Computed values

Crystal & Space group & Case & Method & Remark & Result & expt. \\
\hline
ordered GaP₀.₄As₀.₆ & Cm, #8 & neutral Ga(P), 30-atom cell, from the pure elements & PET-OMat-S+D3(BJ) (machine-learned potential) & - & formation energy 2.28 eV & - \\
GaInMgO₄ & R3m, #160 & - & HSE06@PBE & - & theoretical widest gap near the Fermi level 3.666 eV; theoretical gap between filled and empty levels 3.666 eV & - \\
Si3CO8 & C2 & - & PBE & doubtful: it includes the strain energy of another functional's geometry & formation energy -2.24 eV/atom & - \\
Hf2GeSiO8 & I-4 & - & r²SCAN+rVV10 & - & formation energy -3.17 eV/atom & - \\
ClCs & - & (110) surface slab, about 8 Å thick, with Tl for the outermost Cs & LDA & - & mean distance to the nearest neighbour 3.260 Å; height between the outermost atoms 5.327 Å; distance from a replaced site to the nearest atom of the rest of the film 3.200 Å & - \\
alpha-SeSn & - & two-dimensional crystal, 3 layers & WC & - & ionization potential 4.39 eV & SeSn (orthorhombic (GeS-type, Pnma)): ionisation energy = 4.92 eV ((100) face, XPS secondary cut-off) \\
ordered FeS₀.₅Te₀.₅ & - & two-dimensional crystal & PBEsol & doubtful & work function 4.88 eV & - \\
Ca2NCl & P-3m1 & (11-20) surface, 7.2 Å film & HSE06@PBE & - & theoretical band gap 1.77 eV & - \\
Y2C electride & R-3m & (11-20) surface, 8.9 Å film & PBEsol & - & density of states within about 0.2 eV of the Fermi level 0.985 states/eV per atom & - \\
ordered GeS₀.₅Te₀.₅(112̄0) slab & R3m, #160 & 8.0 Å film & LDA & - & electron affinity 4.24 eV & - \\
SbSe₄V & P6̄m2, #187 & W(V), under +2% of biaxial strain in the (0001) plane (on the ordered crystal's own axes), 1 in 4 & PBE & - & density of states within about 0.4 eV of the Fermi level 0.534 states/eV per atom; spin polarisation near the Fermi level -13.45 %; largest spin moment on one atom 1.159 μB & - \\
pyrite IrS₂ & - & - & TPSS & - & density of states within about 0.4 eV of the Fermi level 0.658 states/eV per atom & - \\
InGaAlP3 & P3m1 & Cd substituting for In, 1 in 4 & PBEsol & - & lattice constant a 3.929 Å; lattice constant c 9.777 Å; mean distance from the doped site to its 4 nearest neighbours 2.498 Å; change in volume per atom -0.594 % & - \\
ordered InP₀.₅As₀.₅(110) slab & I4̄2d, #122 & 4.3 Å film & PBE & - & electron affinity 3.57 eV & - \\
YSc2InGa2N6 & Cm & - & HSE06 & - & theoretical band gap 2.48 eV & - \\
MoOS₈W₂ & Cmmm, #65 & - & PET-OMAD-S (machine-learned potential) & - & volume 25.9 Å³/atom & - \\
MnFeNi & P3m1 & - & PBEsol & - & bulk modulus 280 GPa & - \\
SC16 AsGa & - & neutral Liᵢ, 32-atom cell & rSCAN & - & theoretical gap between filled and empty levels 0.000 eV & - \\
rock-salt CNb & Fm3̄m, #225 & - & PBE & doubtful: it includes the strain energy of another functional's geometry & formation energy -0.56 eV/atom & formation enthalpy = -140.7 kJ/mol, or -0.7291 eV/atom (298 K) \\
ordered Al₀.₇₅Ga₀.₂₅P & P4̄3m, #215 & neutral V(P), 32-atom cell, from the pure elements & PBE & - & formation energy 4.06 eV & - \\
ordered W₀.₅Mo₀.₅O₃ & P4mm, #99 & - & LAK & doubtful: it includes the strain energy of another functional's geometry & formation energy -2.26 eV/atom & - \\
GeSi₅ & P3̄m1, #164 & In(Ge), 1 in 8 & PBEsol & - & lattice constant a 3.857 Å; lattice constant c 19.20 Å; mean distance from the doped site to its 4 nearest neighbours 2.514 Å; change in volume per atom 0.884 % & - \\
MgSn2O3 & C2/m & sheet, 2 layers & PBE+D3(BJ) & - & cleavage energy 0.41 J/m2 & - \\
cubic SrTiO3 & Pm-3m & neutral O vacancy, 35-atom cell, from the pure elements & PBEsol & - & formation energy 5.17 eV & - \\
Cl₂IY₃ & - & two-dimensional crystal & PBEsol & - & formation energy -1.39 eV/atom & - \\
Si & C2/m & (110) surface, 13.9 Å film, hydrogen-capped & HSE06@PBE & - & ionization potential 5.04 eV & - \\
ordered Ge₀.₅Si₀.₅O₂ & C222₁, #20 & - & PBE0@PBE & - & theoretical band gap 7.10 eV & - \\
C₅Si & P3m1, #156 & As(C) (site 5 of 5), under +0.75% of biaxial strain in the (0001) plane ({111} on the underlying cubic axes), 1 in 45 & SevenNet-0 (machine-learned potential) & - & substitution energy 1.68 eV & - \\
MgTe & - & (101̄0) surface slab, about 7 Å thick, with S for the outermost Te & HSE06 & - & electron affinity 3.70 eV & - \\
CHf₃N₂(010) slab & Immm, #71 & 4.6 Å film & PBEsol & doubtful: it includes the strain energy of another functional's geometry & surface energy 2.06 J/m2 & - \\
B₂NP & P4̄m2, #115 & O(P), 1 in 8 & r2SCAN & - & lattice constant a 2.834 Å; lattice constant c 4.249 Å; mean distance from the doped site to its 4 nearest neighbours 1.926 Å; change in volume per atom -2.022 % & - \\
Ag₅CuSn₂ & Pm, #6 & In(Sn) (site 2 of 2), 1 in 8 & PBEsol & - & substitution energy -0.16 eV & - \\